Simulation summary

tetragonal Ge2HfO4 (P42/mbc)
functional: N12
remark: doubtful: it includes the strain energy of another functional's geometry
enthalpy of formation: -2.1 eV per atom

MoRu2IrAl2 (I4mm)
functional: PET-OMAD-S (machine-learned potential)
average volume per atom: 14 Å3/atom

monoclinic CdHgSTe (Cm), shear strain of +1.2% between the [010] and [001] directions
functional: DFT-HSE06
calculated E_gap: 0.6 eV

rhombohedral Au5In (R32)
functional: PET-MAD-S 1.6 (machine-learned potential)
lowest optical phonon frequency at Γ (imaginary shown as negative): 39.14 cm-1

orthorhombic Zr3Mo (Immm)
functional: EAM (force field)
average volume per atom: 21 Å3/atom

orthorhombic PbCd2Se3 (Imm2)
functional: DFT-PBEsol
max. Γ phonon freq. (computed cell): 180.4 cm-1

FeGa2 (Fm-3m)
functional: PET-OMat-S (machine-learned potential)
remark: not the ground state
average volume per atom: 16 Å3/atom

cubic TaCuCo4 (F-43m)
functional: DFT-PBEsol
elastic stiffness constant C44: 110.6 GPa
maximum atom-resolved spin moment: 0.772 μ_B
Poisson's ratio (Hill): 0.314
longitudinal sound velocity vl (polycrystalline): 5.748 km s⁻¹
transverse sound velocity vt of the polycrystalline aggregate: 2.993 km s⁻¹
Debye temperature (elastic): 441.4 K

gamma-iron disilicide, (001) biaxial strain, ε = +2.4%
functional: DFT (LDA)
lowest optical phonon frequency at Γ (imaginary shown as negative): 297.1 cm-1

orthorhombic TaZr2 (Cmmm)
functional: DFT-r2SCAN
D_calc: 9.531 g/cm3
average nearest-neighbour interatomic distance: 2.968 Å
a-axis lattice constant: 4.936 Å
unit-cell edge length b: 14.74 Å
cell length c: 3.481 Å
average Zr-site bond length (8 nearest neighbors): 3.030 Å

rhombohedral InAlP2 (R3m), (11-20) biaxial strain, ε = +1%
functional: DFT-PBEsol
remark: doubtful
average high-frequency dielectric constant: 9.598
static refractive index n(0) averaged over directions: 3.098
expt.: InAlP2 (alloy, F-43m): refractive index = 2.9251 (film, at 1735.21 nm, spectroscopic ellipsometry at 1.735 µm)

tetragonal CaMg2NP (P4/mmm)
functional: DFT-PBEsol
elastic stiffness constant C33: 179.0 GPa
elastic stiffness constant C44: 59.21 GPa
median optical transition energy: 3.248 eV
Poisson's ratio (Hill): 0.175
longitudinal sound velocity vl (polycrystalline): 8.116 km s⁻¹
transverse sound velocity vt of the polycrystalline aggregate: 5.095 km s⁻¹

TiPtCu4 (F-43m), +1.5% shear strain between [110] and [001]
functional: EAM (force field)
E(ε) − E(0): 0.682 meV per atom
shearing stress: 1.141 GPa

δ-tungsten mononitride (P-6m2)
functional: DFT-PBEsol
elastic stiffness constant C13: 283.9 GPa
elastic stiffness constant C33: 746.2 GPa
elastic stiffness constant C44: 127.9 GPa
Poisson's ratio (Hill): 0.306
longitudinal sound velocity vl (polycrystalline): 6.312 km s⁻¹
transverse sound velocity vt of the polycrystalline aggregate: 3.335 km s⁻¹

rhombohedral HfSn2Se6 (R-3), uniaxial strain ∥ [11-20]: +3.6%
functional: r²SCAN+D3(BJ)
remark: without LO-TO splitting
highest-frequency Γ mode without LO–TO splitting: 232 cm-1

orthorhombic CdMgTe2 (Pmm2)
functional: r²SCAN+rVV10
enthalpy of formation: -0.8 eV per atom

tetragonal Al6P5As (P-4m2), uniaxial strain ∥ [001]: -1.6%
functional: DFT-PBEsol
remark: without LO-TO splitting
highest-frequency Γ mode without LO–TO splitting: 470 cm-1

orthorhombic Lu2Co2Al (Immm)
functional: PBEsol+DMFT
largest persistent d-electron local moment in the paramagnet: 0.153 μ_B
instantaneous d-shell moment (maximum over sites): 1.420 μ_B
quasiparticle mass renormalization: 1.258

orthorhombic Cs2AgAuTe2 (Amm2)
functional: HSE12s
calculated E_gap: 0.3 eV

ScHfN (P3m1)
functional: PET-OMAD-S (machine-learned potential)
enthalpy of formation: -1.4 eV per atom

B2 AuMg (Pm-3m)
functional: DFT-PBEsol
remark: without LO-TO splitting
highest-frequency Γ mode without LO–TO splitting: 206 cm-1

rhombohedral CaAl2As2 (R-3m)
functional: SevenNet-0 (machine-learned potential)
elastic stiffness constant C44: 22.16 GPa
Poisson's ratio (Hill): 0.291
longitudinal sound velocity vl (polycrystalline): 5.013 km s⁻¹
transverse sound velocity vt of the polycrystalline aggregate: 2.723 km s⁻¹
Debye temperature (elastic): 314.7 K

trigonal Y3Sb2Te (P-3m1)
functional: DFT-PBEsol
elastic stiffness constant C33: 95.36 GPa
elastic stiffness constant C44: 57.16 GPa
Drude ħω_p (rms average over x, y and z): 3.847 eV
in-plane Drude plasma frequency: 3.976 eV
ħω_p,c: 3.574 eV
ρ0λ averaged over transport directions: 24.89 10⁻¹⁶ Ω m²

wurtzite beryllium sulphide (P63mc), under biaxial strain of +2% in the (0001) plane, other dimensions fixed
functional: DD-RSH-CAM
calculated direct band gap: 6.469 eV